* tetragonal Er4Sb3Se (I4/mmm): r2SCAN+rVV10 shear modulus of elasticity 48 GPa, modulus of elasticity 118 GPa
* BaCu2Se2 (Pnma): DFT-r2SCAN shear modulus of elasticity 31 GPa, modulus of elasticity 79 GPa
* monoclinic Sc6Sb5Se (C2/m): r2SCAN+rVV10 shear modulus of elasticity 45 GPa, modulus of elasticity 113 GPa
* cubic SrVO3 (Pm-3m): DFT-PBEsol shear modulus of elasticity 120 GPa, modulus of elasticity 300 GPa; vs experimental value: shear modulus 90 GPa, Young's modulus 224 GPa
* hexagonal NaHg3 (P63/mmc): DFT-r2SCAN shear modulus of elasticity 6 GPa, modulus of elasticity 17 GPa
* tetragonal Mg5Hf3 (P4/mmm): r2SCAN+rVV10 shear modulus of elasticity 25 GPa, modulus of elasticity 66 GPa
* Li13Sn5 (P-3m1): r2SCAN+rVV10 shear modulus of elasticity 27 GPa, modulus of elasticity 63 GPa
* tetragonal NbPt2Zn (P4/mmm): DFT-r2SCAN shear modulus of elasticity 98 GPa, modulus of elasticity 256 GPa
* PuNbO4 (C2/c): DFT-r2SCAN shear modulus of elasticity 57 GPa, modulus of elasticity 149 GPa
* tetragonal ZrCuSiP (P4/nmm): DFT-r2SCAN shear modulus of elasticity 97 GPa, modulus of elasticity 237 GPa
* monoclinic Cu6Zn3Ga (P21/m): DFT-r2SCAN shear modulus of elasticity 43 GPa, modulus of elasticity 117 GPa
* tetragonal Ba4Mo3O10 (I4/mmm): r2SCAN+U shear modulus of elasticity 58 GPa, modulus of elasticity 152 GPa
* Sr2PdCu (P63/mmc): r2SCAN+rVV10 shear modulus of elasticity 11 GPa, modulus of elasticity 29 GPa
* triclinic Cu7Zn4Ge (P-1): r2SCAN+rVV10 shear modulus of elasticity 36 GPa, modulus of elasticity 99 GPa
* monoclinic MgSbF5 (P21/c): r2SCAN+rVV10 shear modulus of elasticity 30 GPa, modulus of elasticity 75 GPa
* monoclinic AgW7Se16 (Cm): r2SCAN+rVV10 shear modulus of elasticity 24 GPa, modulus of elasticity 62 GPa
* FeB-type HfB: r2SCAN+rVV10 shear modulus of elasticity 178 GPa, modulus of elasticity 415 GPa
* rhombohedral ordered Bi2Te1.5S1.5 (R3m): r2SCAN+rVV10 shear modulus of elasticity 20 GPa, modulus of elasticity 49 GPa
* tetragonal Sr2Nb5O9 (P4/mmm): DFT-PBEsol shear modulus of elasticity 105 GPa, modulus of elasticity 268 GPa
* orthorhombic BaRh3Ge2 (Imma): DFT-PBEsol shear modulus of elasticity 71 GPa, modulus of elasticity 181 GPa
* orthorhombic LaIn4 (Imma): r2SCAN+rVV10 shear modulus of elasticity 27 GPa, modulus of elasticity 70 GPa
* rhombohedral Ti2FeIrSb2 (R3m): DFT-r2SCAN shear modulus of elasticity 64 GPa, modulus of elasticity 165 GPa
* Y2Be2SiO7 (P-421m): DFT (LDA) shear modulus of elasticity 98 GPa, modulus of elasticity 249 GPa
* Na2ZrSiO5 (P21/c): DFT-r2SCAN shear modulus of elasticity 62 GPa, modulus of elasticity 156 GPa